Within HSE06, SmInO3 (P63cm) (remark: 4f levels left out) is found to have a computed Eg^dir of 3.80 eV. Measurements on SmInO3 (Pnma) find an optical gap of 4.12 eV (powder, diffuse reflectance).
Within r²SCAN, Y2H3O (P-4m2) is found to have a ΔHf of -1.56 eV per atom.
LaRu3Si2 (P6/mmm) was studied in r²SCAN, where its net spin moment equals 0.00 μ_B/atom.
LiAuSb (F-43m) was studied in r²SCAN, where its minimum plasma frequency over polarization directions equals 6.34 eV, its α_sol (flat surface) equals 35 %, its −Re(ε)/Im(ε) at a wavelength of 633 nm equals 2.00, its reflectance at 633 nm equals 74 % and its daylight transmittance at a film thickness of 10 nm equals 74 %.
Within r2SCAN with spin-orbit coupling, Hf2AuSb3 (P-4m2) is found to have a Fermi-surface-averaged spin splitting in r²SCAN of 85 meV.
Within r2SCAN+rVV10, NaMg2AgP (P4/nmm) is found to have an α_sol (flat surface) of 55 %, a −Re(ε)/Im(ε) at a wavelength of 633 nm of 0.00 and a reflectance at 633 nm of 44 %.
Ge2SbP3 (Pnma) (temperature: 300, bands: hse06, carriers: holes, doping: 19) was studied in perturbation theory (r2SCAN), where its electronic dielectric constant supplied to AMSET equals 9.7.
LiBiTe2 (P3m1) was studied in r2SCAN+rVV10, where its average volume per atom equals 32.0 A^3/atom.